Al2 As1 Sb1 (space group P3m1, #156), (11-20) surface plane, 10.4 Å thick film / GGA-PBEsol / ionization potential 5.05 eV
C3 Ge1 Si3 Sn1 (space group Cm, #8), (010) surface plane, 10.3 Å thick film / HSE / calculated band gap 0.00 eV
rhombohedral Bi2Se3 (space group R-3m), sheet, 3 layers / LDA / calculated lowest direct band-gap energy E_dir 0.321 eV; vs experiment: Bi2Se3 (tetradymite-type, 6 quintuple layers, R-3m): optical gap 0.5 eV (few layers, film, 6 layers, optical absorption)
Ca2 O4 Sn1 (space group Pbam, #55), (010) surface plane, 14.5 Å thick film / GGA-PBEsol / mean nearest-neighbour distance 2.132 Å / slab thickness between the outermost nuclei 13.26 Å / smallest interatomic separation 2.021 Å
In2 S1 Se1 (space group R3m, #160), isolated sheet, 1L / HSE06@PBE / calculated lowest direct band-gap energy E_dir 2.531 eV
tetragonal SrTiO3 / GGA-PBEsol / volume per atom 11.8 Å³/atom; vs experiment: volume 11.84 Å³/atom (diffraction)
Hf3 N4 Ti1 (space group Pm-3m, #221) / GGA-PBEsol / D(E) averaged from about 0.4 eV below to about 0.4 eV above EF 0.376 states/eV per atom / ΔE_mix vs. Fm-3m HfN and Fm-3m TiN 22.81 meV atom⁻¹
WCSe (space group Pmn21), sheet, 1 layer / PBE+D3(BJ) / cleavage energy Ecl 0.75 J/m^2
RbAgHfTe3 (space group P21/m), (010) surface, 6.3 Å film / GGA-PBEsol / work function 4.30 eV
As1 Be1 Ge1 P1 (space group R3m, #160), neutral As antisite on the Ge site, vs. pure elements, 28 atoms/cell / PET-OMat-S (machine-learned potential) / energy of formation 0.93 eV
B8 Sc3 Y1 (space group P6/mmm, #191), neutral vacancy on the Sc sublattice, 24-atom supercell / rSCAN / D(E) averaged from about 0.4 eV below to about 0.4 eV above EF 0.237 states/eV per atom
Cu4 K1 S3 (space group P4/mmm, #123), neutral vacancy on the Cu sublattice, 32-atom supercell / r²SCAN (remark: doubtful) / D(E) averaged from about 0.4 eV below to about 0.4 eV above EF 0.475 states/eV per atom
Ga3 In1 Se2 Te2 (space group P3m1, #156), As dopant on a Se site (site 1 of 2), As doping level: 25% / PBE+D3 (remark: doubtful) / cell spin magnetic moment 0.000 μB / largest local magnetic moment (spin contribution) 0.000 μB
S1 Te1 Ti1, Cl dopant on a S site in a sheet, biaxial ε∥ = +3%, doping level 1 in 12 / PET-OMAD-S (machine-learned potential) / substitution energy E_sub -0.31 eV
rock-salt GeTe / RPBE / D(E) averaged from about 0.4 eV below to about 0.4 eV above EF 0.156 states/eV per atom
Cu2 In1 O4 Sc1 (space group C2/m, #12) / GGA-PBEsol (remark: doubtful) / mean high-frequency relative permittivity 5.711 / n_avg (long-wavelength limit, mean over directions) 2.390
LaRu3Si2 (space group P6/mmm), Ga substituting for Si, 16.7% Ga / GGA-PBE / cell parameter a 5.734 Å / unit-cell parameter c 3.584 Å / mean distance between the dopant and its 6 nearest neighbours 2.598 Å / relative change in volume per atom 0.922 %
Al3 Ga1 N4 (space group Cm, #8) / PET-OMAD-S (machine-learned potential) / formation energy -1.27 eV per atom
Ge2 Ni1 Pd1 (space group Pmn2_1, #31) / MACE-MPA-0 (machine-learned potential) / volume per atom 15.2 Å³/atom
Cd3 Hg1 Te4 (space group Cm, #8), (010) surface plane, 9.2 Å thick film / LDA / conduction band minimum below the vacuum level 3.92 eV
InGaO3 II, neutral vacancy on the In sublattice, 30-atom supercell / PBE+D3(BJ) / cell spin magnetic moment 3 μB / largest local magnetic moment (spin contribution) 0.344 μB
Cd1 Cl2 (space group R-3m, #166), isolated sheet, 3 ML / LDA / ionization potential 8.03 eV
Ga5 In1 P3 Sb3 (space group Pm, #6) / GGA-PBEsol / volume per atom 24.9 Å³/atom
Br1 Cl1 Li2 (space group P4/mmm, #123), (110) surface plane, 10.7 Å thick film / GGA-PBEsol (remark: doubtful: it includes the strain energy of another functional's geometry) / surface formation energy 0.22 J/m^2